PET-OMat-S+D3(BJ) (machine-learned potential) gives rhombohedral BiGaCl₆ (#148) (remark: without LO-TO splitting) a highest zone-center phonon of 298 cm⁻¹.
PBEsol gives tetragonal Cs₂NbO₃F (#107) (remark: without LO-TO splitting) a highest zone-center phonon of 793 cm⁻¹.
LDA gives triclinic C₁₆H₂₂Br₆F₂N₂Si (#2) (remark: without LO-TO splitting) a highest zone-center phonon of 3108 cm⁻¹.
PET-OMAD-S (machine-learned potential) gives hexagonal RbAlAsH (#186) (remark: without LO-TO splitting) a highest zone-center phonon of 1634 cm⁻¹.
PBEsol predicts that MnCo7 (P-6m2) (remark: doubtful; without LO-TO splitting) has a highest zone-center phonon of 315 cm⁻¹.
PET-OMat-S+D3(BJ) (machine-learned potential) gives orthorhombic ZrGeSeTe₃ (#36) (remark: without LO-TO splitting) a highest zone-center phonon of 244 cm⁻¹.
r2SCAN gives trigonal TlMgBiI₆ (#149) (remark: without LO-TO splitting) a highest zone-center phonon of 193 cm⁻¹.
rVV10 predicts that tetragonal CClN (#107) (at a pressure of 4 GPa) (remark: without LO-TO splitting) has a highest zone-center phonon of 2186 cm⁻¹. Experiment gives CClN (Pmmn) at ambient pressure a highest zone-centre phonon of 2210 cm⁻¹ (polycrystal, 78 K, Raman).